* Ag<sub>3</sub>KTe<sub>2</sub> (space group C2/m, monoclinic): r2SCAN+rVV10 atomic volume 27 Å3/atom [experiment: volume = 27.66 Å³/atom (diffraction)]
* AlGaN<sub>2</sub> (space group Pmc2<sub>1</sub>, orthorhombic): DFT-r2SCAN atomic volume 11 Å3/atom
* CoNi<sub>4</sub>Li<sub>3</sub>O<sub>8</sub> (space group C2/m, monoclinic): DFT-r2SCAN atomic volume 8 Å3/atom
* MgCrN2 (space group R-3m): r2SCAN+rVV10 atomic volume 9 Å3/atom
* AlZr<sub>2</sub>Si<sub>2</sub> (space group P4/mbm, tetragonal): DFT-r2SCAN atomic volume 17 Å3/atom
* AlCoSi (space group P2<sub>1</sub>/m, monoclinic): DFT-r2SCAN atomic volume 13 Å3/atom
* Li<sub>2</sub>KBO<sub>3</sub> (space group Pmmn, orthorhombic): DFT-r2SCAN atomic volume 12 Å3/atom [experiment: Li2KBO3 (Pnma): volume = 11.82 Å³/atom (diffraction)]
* Sn<sub>3</sub>Mn<sub>5</sub> (space group P6<sub>3</sub>/mcm, hexagonal): DFT-r2SCAN atomic volume 18 Å3/atom